| Compound | Symmetry | System | Method | V/N [Å³ per atom] | measured |
|---|---|---|---|---|---|
| SrPd2P2 | I4/mmm | - | PET-OMAD-S (machine-learned potential) | 17.2 | volume = 17.48 Å³/atom (diffraction) |
| ThCr2Si2-type LaIr2Si2 | - | - | PBEsol | 17.2 | volume = 17.18 Å³/atom (diffraction) |
| delafossite LaCuO2 | - | at a pressure of 4 GPa | CHGNet 0.3.0 (machine-learned potential) | 17.7 | LaCuO2 (R-3m) at ambient pressure: volume = 18.10 Å³/atom (diffraction) |
| rhombohedral aluminum carbide | R-3m | - | r2SCAN | 11.4 | volume = 11.42 Å³/atom (diffraction) |